First-principles data

When As3Ga4In4PSb4 [P3m1] is calculated with GGA-PBE, the D_calc is 5.226 g/cm^3, the average distance from each atom to its closest neighbor is 2.565 Å, the lattice constant a is 8.708 Å, the unit-cell parameter c is 7.166 Å, the average nearest-neighbor distance around As (CN = 4) is 2.638 Å and the average nearest-neighbor distance around P (CN = 4) is 2.561 Å. We ran GGA-PBEsol on KLiNb2O6 [C2] and found that its D_calc is 3.954 g/cm^3, its average distance from each atom to its closest neighbor is 2.023 Å, its lattice constant a is 5.248 Å, its unit-cell parameter c is 5.480 Å, its cell angle beta (conventional cell) is 91.35 deg and its average nearest-neighbor distance around Nb (CN = 6) is 1.989 Å. We ran r2SCAN+D3(BJ) on MoS4Te4W3 [Pm] and found that its D_calc is 8.199 g/cm^3, its average distance from each atom to its closest neighbor is 2.513 Å, its lattice constant a is 5.785 Å, its lattice constant b is 3.343 Å, its unit-cell parameter c is 13.47 Å and its cell angle beta (conventional cell) is 90.02 deg. When GeN2OTi [Cc] is calculated with GGA-PBEsol, the D_calc is 3.518 g/cm^3, the average distance from each atom to its closest neighbor is 1.813 Å, the lattice constant a is 9.829 Å, the lattice constant b is 6.015 Å, the unit-cell parameter c is 5.253 Å and the cell angle beta (conventional cell) is 90.06 deg. We ran GGA-PBEsol on InLiNa3O6V [P1] and found that its D_calc is 3.222 g/cm^3, its average distance from each atom to its closest neighbor is 1.919 Å, its lattice constant a is 5.089 Å, its lattice constant b is 6.216 Å, its unit-cell parameter c is 6.229 Å and its average nearest-neighbor distance around Li (CN = 4) is 2.149 Å. When ordered In0.75Al0.25P [Cm] is calculated with GGA-PBE, the D_calc is 4.129 g/cm^3, the average distance from each atom to its closest neighbor is 2.480 Å and the average nearest-neighbor distance around Al (CN = 4) is 2.431 Å. When Ga4SbP3 [P-43m] is calculated with GGA-PBE, the D_calc is 4.464 g/cm^3, the average distance from each atom to its closest neighbor is 2.443 Å, the lattice constant a is 5.684 Å, the average nearest-neighbor distance around Sb (CN = 4) is 2.583 Å and the average nearest-neighbor distance around P (CN = 4) is 2.423 Å. We ran GGA-PBE on CoNi3Ta8 [P422] and found that its D_calc is 14.84 g/cm^3, its average distance from each atom to its closest neighbor is 2.564 Å, its lattice constant a is 6.204 Å, its unit-cell parameter c is 4.892 Å, its average nearest-neighbor distance around Co (CN = 10) is 2.587 Å and its average nearest-neighbor distance around Ni (CN = 10) is 2.600 Å. When N4Si2Zr [Pm] is calculated with GGA-PBE, the D_calc is 3.881 g/cm^3, the average distance from each atom to its closest neighbor is 1.801 Å, the lattice constant a is 7.857 Å, the lattice constant b is 3.087 Å, the unit-cell parameter c is 7.864 Å and the cell angle beta (conventional cell) is 114.1 deg. When Cd2Hg3Te6Zn [P1] is calculated with r²SCAN, the D_calc is 6.707 g/cm^3, the average distance from each atom to its closest neighbor is 2.761 Å, the lattice constant a is 7.528 Å, the lattice constant b is 7.933 Å, the unit-cell parameter c is 7.933 Å and the average nearest-neighbor distance around Zn (CN = 4) is 2.662 Å. We ran GGA-PBE on As8Fe3Ni [P2/m] and found that its D_calc is 7.325 g/cm^3, its average distance from each atom to its closest neighbor is 2.355 Å, its lattice constant a is 5.256 Å, its lattice constant b is 2.979 Å, its unit-cell parameter c is 11.96 Å and its cell angle beta (conventional cell) is 90.01 deg. When Cd2Mg9O12Zn [C2/m] is calculated with GGA-PBE, the D_calc is 4.692 g/cm^3, the average distance from each atom to its closest neighbor is 2.135 Å, the lattice constant a is 5.320 Å, the lattice constant b is 9.214 Å, the unit-cell parameter c is 10.28 Å and the cell angle beta (conventional cell) is 99.93 deg. When Ta3Nb3W2 [Pmmm] is calculated with r²SCAN, the D_calc is 14.19 g/cm^3, the average distance from each atom to its closest neighbor is 2.818 Å, the lattice constant a is 3.261 Å, the lattice constant b is 4.615 Å, the unit-cell parameter c is 9.248 Å and the average nearest-neighbor distance around W (CN = 8) is 2.827 Å. We ran r²SCAN on double perovskite Ca2MgO6W and found that its D_calc is 5.494 g/cm^3, its average distance from each atom to its closest neighbor is 2.022 Å, its lattice constant a is 5.415 Å, its lattice constant b is 5.562 Å, its unit-cell parameter c is 9.413 Å and its cell angle beta (conventional cell) is 125.0 deg. Experiment gives it a = 5.426, b = 5.551 Å (Rietveld refinement of powder XRD, on the paper's own axes). We ran GGA-PBEsol on Ti4MoWNi2Si8 [Cm] and found that its D_calc is 6.072 g/cm^3, its average distance from each atom to its closest neighbor is 2.371 Å, its lattice constant a is 9.536 Å, its lattice constant b is 7.098 Å, its unit-cell parameter c is 7.561 Å and its cell angle beta (conventional cell) is 119.6 deg. When ordered Al0.625In0.375N [Cm] is calculated with GGA-PBE, the D_calc is 4.926 g/cm^3, the average distance from each atom to its closest neighbor is 1.951 Å, the lattice constant a is 11.43 Å, the lattice constant b is 6.560 Å, the unit-cell parameter c is 5.319 Å and the cell angle beta (conventional cell) is 90.25 deg.